Calculated properties

Sc2In4O9 (P-3c1), interstitial Mg
functional: the study of a defect (r²SCAN, against HSE06's band edges)
defect formation energy for a midgap Fermi level, minimized over the allowed atomic chemical potentials: -0.22 eV
midgap interstitial formation energy E_form relative to the elemental phase: -3.10 eV

Ti2Ga2Al (No. 83), (310) slab
functional: r²SCAN+rVV10
E_vac − EF: 4.21 eV

ordered Hg0.25Zn0.75Te (No. 31)
functional: r²SCAN+rVV10
magnetization M: 0.00 μB per atom

Al2VO5 (No. 63)
functional: DFT-HSE06
remark: the magnetic order is undecided
largest site-resolved magnetic moment: 0.77 μ_B
spontaneous magnetization: 0.15 T
ferromagnetic stabilization energy relative to the lowest competing magnetic order: 0.0 meV per magnetic atom

Pd5TlSe (P4/mmm), (001) surface
functional: DFT-r2SCAN
E_vac − EF: 5.38 eV

Sc5Sn (No. 65)
functional: DFT-r2SCAN
mean atomic volume: 23.7 Å³/atom

CsAlTe3 (No. 14)
functional: DFT-r2SCAN
heat of formation: -0.81 eV per atom

BaSbBr (No. 11)
functional: r²SCAN+rVV10
heat of formation: -1.76 eV per atom

Nb4NiSi (P4/mcc)
functional: r²SCAN+rVV10
mean atomic volume: 15.8 Å³/atom

LuFe2Co (No. 166)
functional: DFT-r2SCAN
mass per unit volume: 9.72 g/cm3
energy relative to competing phases: 36 meV per atom
cohesive energy: 4.73 eV per atom
density of states at the Fermi level: 0.41 per eV per atom

HfTi4N6 (No. 63)
functional: DFT-r2SCAN
elastic shear modulus: 169 GPa
Young's modulus E: 419 GPa

La3GeCl3 (No. 214)
functional: r²SCAN+rVV10
elastic shear modulus: 18 GPa
Young's modulus E: 47 GPa

TiS3 (No. 11)
functional: r²SCAN+D4
calculated Eg^dir: 0.51 eV
observed: band gap = 1.07 eV (optical absorption)

Zn3TeSe2 (No. 9), Sb_Se center
functional: the study of a defect (r²SCAN+rVV10, against HSE06's band edges, with one trapped carrier's self-interaction removed)
defect formation energy for a midgap Fermi level, minimized over the allowed atomic chemical potentials: 0.62 eV
defect formation energy E_f (most stable site, EF at mid-gap, growth conditions favoring the defect): 0.62 eV

Ti5Ga2C3 (R-3m)
functional: DFT-r2SCAN
elastic shear modulus: 129 GPa
Young's modulus E: 306 GPa

LaNiRhGa2 (No. 129), (103) slab, treated as non-magnetic
functional: DFT-r2SCAN
E_vac − EF: 3.85 eV